## Ge2SSe (Pmn21), -1.5% uniaxial strain along [100], other dimensions held
GW (G0W0 from PBE) results
calculated band gap: 0.88 eV
experiment: unstrained Ge2SSe (alloy, Pnma): band gap = 1.28 eV (optical absorption)

## ordered CuSe0.25Te0.75 (#99)
LAK results
calculated band gap: 0.00 eV

## As3 Ga8 P3 Sb2 (#6)
PBE0@PBE results
remark: doubtful: a single step from semilocal orbitals may not be sound here
calculated band gap: 1.48 eV

## BaMoS3 (P63/mmc), +1.6% biaxial strain in the (11-20) plane
PBEsol results
calculated band gap: 0.00 eV

## C6 Nb5 (#193), on the lattice of Nb5N6
PBE results
calculated band gap: 0.00 eV

## HfTi2O6 (C222), at 4 GPa
PBEsol results
calculated band gap: 3.72 eV

## O3 Sr1 Ti1 (#99)
PBE results
calculated band gap: 1.88 eV
experiment: O3 Sr1 Ti1 (Pm-3m): band gap = 3.2 eV (bulk)

## Ga1 S4 V1 (#63), +1.6% biaxial strain in the (001) plane
HSE06 results
calculated band gap: 1.36 eV